Computed values

Ti2Zr2MoC5 (R3m), neutral Ti-on-Zr antisite (site 1 of 2), 40-atom cell
functional: BEEF-vdW
average DOS within approximately ±0.4 eV of the Fermi level: 0.265 states/eV per atom

monoclinic Ge3SSeTe (Cm), (010)-oriented surface, slab thickness = 9.9 Å
functional: r2SCAN meta-GGA
remark: doubtful: it includes the strain energy of another functional's geometry
surface energy σ: 0.25 J/m²

cubic EuPtGe (P213), (001)-oriented surface, slab thickness = 6.5 Å
functional: HSE06 hybrid DFT
calculated electronic band gap: 0.00 eV
expt.: bulk EuPtGe (P213): band gap 0 eV (metallic, no gap)

hexagonal Mg3RhPt2In3 (P-62m)
functional: r2SCAN meta-GGA
average DOS within approximately ±0.2 eV of the Fermi level: 0.463 states/eV per atom

monoclinic PbSnSSe (Pm), 2D sheet, 1 ML
functional: r2SCAN meta-GGA
calculated direct band gap: 1.412 eV

Ba2Sr3InGa5 (P-6m2), neutral Ba vacancy, 33-atom cell, from the pure elements
functional: HSE06 hybrid DFT
remark: doubtful: it includes the strain energy of another functional's geometry
defect formation enthalpy ΔHf: 1.33 eV

TiCuNiAl (F-43m)
functional: r2SCAN meta-GGA
V/N: 12.9 Å3/atom

monoclinic Ca6Ge2O (P21/c)
functional: mBEEF
calculated widest DOS gap near the Fermi level EF: 0.691 eV
calculated HOMO-LUMO energy gap ΔEHL: 0.691 eV

Zr5Ru (C2/m)
functional: DFT (PBEsol)
remark: without LO-TO splitting
highest optical phonon frequency at Γ: 205 cm-1

ZnMoF6, Nb-on-Mo substitution (Nb_Mo) in a sheet, 1 out of 4
functional: HISS
calculated widest DOS gap near the Fermi level EF: 1.931 eV
calculated HOMO-LUMO energy gap ΔEHL: 0.035 eV
cell spin magnetic moment: 7 μ_B
largest local magnetic moment (spin contribution): 1.681 μ_B

cubic CuZnAs (F-43m)
functional: DFT (PBEsol)
formation energy per atom: -0.04 eV per atom

rhombohedral YScO2 (R-3m), neutral O self-interstitial (O_i), supercell of 28 atoms
functional: MS-B86bl
remark: doubtful
cell spin magnetic moment: 0.106 μ_B
largest local magnetic moment (spin contribution): 0.018 μ_B